BaV2O6·H2O (P212121) / rVV10 / volume 13.7 Å³ per atom
Ni3S2 (R32) / rVV10 / volume 13.8 Å³ per atom [expt.: volume 13.60 Å³/atom (diffraction)]
tetragonal CeC2 / RPBE / volume 15.4 Å³ per atom [expt.: volume 16.21 Å³/atom (diffraction)]
NaIn(TeO3)2 (Pbca) / vdW-DF3-opt2 / volume 15.0 Å³ per atom [expt.: volume 14.96 Å³/atom (298 K, diffraction)]